First-principles data

formula  space group  theory  remark  result  measured
Tl2TeBr6  P4/mnc, tetragonal  revPBE  it relaxed far from the starting structure  lattice parameter a 8.144 Å; unit-cell edge length c 11.493 Å  a = 7.468, c = 10.682 Å (diffraction)
Pb2VO2(SeO3)2Cl  P2_1, monoclinic  r²SCAN+D4  -  lattice parameter a 8.327 Å; b 5.285 Å; unit-cell edge length c 10.704 Å; lattice angle β 111.67 deg  a = 8.333, b = 5.317, c = 10.71 Å (single crystal, 293 K, single-crystal X-ray diffraction, on the paper's own axes)